Computed values

- Zn7Sb2O12 (space group C2/c): r²SCAN volume 11.3 Å³ per atom [measured: Zn7Sb2O12 (Cmme): volume 11.40 Å³/atom (293 K, diffraction)]
- TlInF2 (space group P4mm): r2SCAN+rVV10 volume 20.2 Å³ per atom
- Ga7Y12Si (space group I4/mcm): r²SCAN volume 25.0 Å³ per atom
- Hg3AsI3 (space group Pm): r2SCAN+rVV10 volume 34.9 Å³ per atom